{"formula": "Ir8Ni", "sg": "I4/mmm, #139", "case": "uniaxial [100] strain of -1.5%", "xc": "GGA-PBEsol", "calculated E_gap [eV]": 0.00}
{"formula": "hexagonal LiO", "case": "-3% (10-10) biaxial strain", "xc": "GW (G0W0@HSE06)", "calculated E_gap [eV]": 6.93, "experiment": "unstrained LiO (P63/mmc): optical gap = 3.0 eV (powder, 295 K, UV/Vis diffuse reflectance)"}
{"formula": "TiAg2Al", "sg": "Fm-3m, #225", "xc": "HISS", "calculated E_gap [eV]": 0.00}
{"formula": "C7H3F2As", "sg": "P21/m", "xc": "PBEsol0", "calculated E_gap [eV]": 3.69}
{"formula": "Cu6V2S4TeSe3", "sg": "Cm", "xc": "mBEEF", "calculated E_gap [eV]": 0.97}
{"formula": "Nb2MoO8", "sg": "Cmm2, #35", "xc": "MGGAC", "calculated E_gap [eV]": 1.86}
{"formula": "In2Te3", "sg": "Fddd, #70", "xc": "GGA-PBEsol", "calculated E_gap [eV]": 0.00, "experiment": "In2Te3 (F-43m): band gap = 1.04 eV (298 K, indirect)"}
{"formula": "Ta5WMn4", "sg": "P4/mmm", "case": "at 6 GPa", "xc": "GGA-PBEsol", "calculated E_gap [eV]": 0.00}
{"formula": "V9Nb2", "sg": "C2/m, #12", "case": "under 6 GPa", "xc": "r²SCAN", "calculated E_gap [eV]": 0.00}
{"formula": "CaLa3Se4", "sg": "Cmmm, #65", "xc": "WC", "calculated E_gap [eV]": 0.00}
{"formula": "Sr2VNbO6", "sg": "C2/m, #12", "case": "non-spin-polarized", "xc": "HSE", "calculated E_gap [eV]": 0.00}
{"formula": "YMnC2", "sg": "Cmcm, #63", "case": "moments aligned ↑↑↓↓", "xc": "GGA-PBEsol", "calculated E_gap [eV]": 0.00}